Crystal, Symmetry, Case, Method, Result, experiment
tetragonal Ag2ZnSiTe4 (101), "I-4, #82", -, r²SCAN+rVV10, surface energy 0.41 J/m2, -
α-Ga4GeO8, "C2/m, #12", temperature: 300, HSE, lattice thermal conductivity along c at 300 K by the Boltzmann equation in HSE06 12.64 W/(m K); rise in the lattice thermal conductivity in HSE06 at 300 K with one isotope of each element 1.2 %, -
RbSbTe4, P-1, temperature: 300, r²SCAN+rVV10, lattice thermal conductivity in its best direction at 300 K by the Boltzmann equation in r2SCAN 0.62 W/(m K); mean lattice thermal conductivity with one isotope of each element at 300 K by the Boltzmann equation in r2SCAN 0.47 W/(m K); share of the heat-carrying phonons' scattering that is by four-phonon collisions at 300 K by the Boltzmann equation in r2SCAN 9.8 %; free path beyond which half of the heat is carried at 300 K by the Boltzmann equation in r2SCAN 6.9 nm; lattice thermal conductivity along a at 300 K by the Boltzmann equation in r2SCAN 0.60 W/(m K); lattice thermal conductivity along b at 300 K by the Boltzmann equation in r2SCAN 0.30 W/(m K), -
Si2Te3, P1, -, HSE, volume 37.8 Å³/atom, -
monoclinic LiAlSi2N4, "Pc, #7", -, r²SCAN, energy of formation -1.40 eV/atom, -
trigonal MgZnAsI, "P-3m1, #164", "temperature: 900, bands: hse06, carriers: holes, doping: 19", strained cells' stresses (r²SCAN), "longitudinal modulus, as AMSET was given it 41 GPa", -
alpha-molybdic oxide, -, -, HSE, calculated band gap 3.31 eV, band gap 3.2 eV (orthorhombic alpha-MoO3)
rock-salt silver(I) bromide, -, -, HSE, volume 24.8 Å³/atom, volume 24.07 Å³/atom (diffraction)
TiNbRu2, Fm-3m, -, linear response in PBEsol, electron-phonon coupling λ 1.38, -
Sr4HgSi, I4mm, -, r²SCAN, energy of formation -0.31 eV/atom, -
Cu9Zn5, R-3m, -, r²SCAN, shear modulus 45 GPa; Young's modulus 121 GPa, -
monoclinic Pd6PH2, "P21/m, #11", -, r²SCAN, density 10.12 g/cm³; energy above competing phases 34 meV/atom; cohesive energy 3.88 eV/atom; states at Fermi level 0.35 per eV per atom, -
tetragonal SrLa2Si6ON10, "P4bm, #100", -, r²SCAN, density 4.57 g/cm³; energy above competing phases 54 meV/atom; cohesive energy 6.01 eV/atom, -
ZrNb3O6, R-3, -, HSE, calculated band gap 1.93 eV, -
monoclinic V2P2O7, "C2/c, #15", -, "a learned potential, quasi-harmonic to first order, on a structure that the potential relaxed and DFT didn't", mean linear thermal expansion at 300 K by a learned potential 6.3 10⁻⁶/K; mean linear thermal expansion from 300 to 1000 K by a learned potential 7.7 10⁻⁶/K; mean Grüneisen parameter at 300 K by a learned potential 0.97; thermal pressure coefficient at 300 K by a learned potential 2.34 MPa/K, -
tetragonal ZrMoGe4, "P4/mmm, #123", -, GGA-PBEsol, shear modulus 102 GPa; Young's modulus 249 GPa, -
ZrSiO4, I41/amd, temperature: 300, HSE, lattice thermal conductivity along c at 300 K by the Boltzmann equation in HSE06 23.76 W/(m K), "thermal conductivity 4.05 W/(m K) (zircon, single crystal, along c, 311 K, natural mineral, high vacuum apparatus)"
Li2Mg3SnB4, P-3m1, -, r²SCAN, energy of formation -0.16 eV/atom, -
trigonal SrMgZnN2, "P-3m1, #164", -, r²SCAN, bulk modulus 112 GPa, -
rhombohedral NbNS, "R-3m, #166", -, HSE, net moment 0.00 μB/atom, -
monoclinic K2WOF6, "Cm, #8", -, r²SCAN+U+rVV10, energy of formation -2.92 eV/atom, -
monoclinic RbTlEr4Ta2W4O24, "P21, #4", -, "PBE0, of the electrons alone, at long wavelengths", birefringence 0.014; refractive index 1.632, -
AlTeF, Pbca, (001) surface, r²SCAN+rVV10, ionization energy 7.05 eV, -
Hg2In3, I4/mmm, -, r²SCAN, calculated band gap 0.00 eV, -